Measurements on Ga2AlN3 (alloy, P63mc) find a band gap of 4.09 eV (film, photoluminescence peak). With r2SCANh, we obtain for Ga2AlN3 (P63mc) a theoretical energy band gap of 3.7 eV.